Simulation summary

LaAl2C2 (space group P-3m1) by DFT-r2SCAN → bare Drude plasma energy 4.49 eV, minimum principal-axis bare plasma energy ħω_p,min 1.29 eV, lowest-energy plasmon 15.63 eV, interband absorption edge 1.22 eV, α_s (opaque sample) 56 %, visible light transmittance of a 10 nm film 45 %
MgTe4Zn3 (space group I-42m) by DFT-HSE06 → computed smallest valence-to-conduction band separation at the same k-point 2.46 eV, computed E_g (with SOC) 2.16 eV, computed SOC-corrected minimum direct gap 2.16 eV [experimental value: MgTe4Zn3 (alloy, F-43m): band gap 2.4 eV (UV-vis-NIR transmittance)]
Sc3Zn2Ga4 (space group C2/m) by DFT-r2SCAN → reflectance dip wavelength 490 nm, reflectance at the dip minimum 47 %
C4Ti3W (space group R-3m) by DFT-r2SCAN → average partial charge on titanium by Bader partitioning 1.80 e, average partial charge on tungsten by Bader partitioning 1.75 e, average partial charge on carbon by Bader partitioning -1.78 e
Cr2InMnO6 (space group P1) by r²SCAN+U → E_form -2.12 eV/atom
CdNp2O9Tl3 (space group P-3m1) by DFT-r2SCAN → electron density-of-states effective mass 12 m0, 300 K effective density of conduction-band states N_C 1.1e+21 cm^-3, energy difference from the first conduction band to the next with the same spin 0.74 eV, exchange splitting between the conduction band minima of the two spin channels 0.04 eV, m_h* 1.7 m0, valence band DOS mass 2.9 m0
Ag2F3O (space group P-1) by r²SCAN+rVV10 → electron effective mass m_e* along the a direction 0.45 m0, effective electron mass along a direction 18° from [010] 8.5 m0
CsSr2PuO5 (space group Immm) by r²SCAN+U → V/N 18.2 Å³ per atom
Au5La6Ru (space group Immm) by DFT-r2SCAN → bare Drude plasma energy 3.55 eV, minimum principal-axis bare plasma energy ħω_p,min 3.34 eV, lowest-energy plasmon 10.85 eV, negative of the ratio of the real to the imaginary part of the permittivity at 633 nm 0.15, α_s (opaque sample) 39 %, visible light transmittance of a 10 nm film 27 %
Br2Cl6PuTl3 (space group C2/m) by r²SCAN+rVV10 → saturation magnetization 0.14 T, spin polarization P at the Fermi energy 63 %
DyNa4Pu3S8 (space group R-3m) by r²SCAN shifted to the HSE06 gap → ordinary index n_o at 589 nm (E ⊥ c) 2.60, RI at 589 nm (along c) 2.18
HgSe4Y5 (space group I4/m) by r²SCAN+rVV10 → PDOS(E_F) of yttrium 4d orbitals per eV per atom of Y 0.46, PDOS(E_F) of mercury 5d orbitals per eV per atom of Hg 0.022, PDOS(E_F) of selenium 4p orbitals per eV per atom of Se 0.067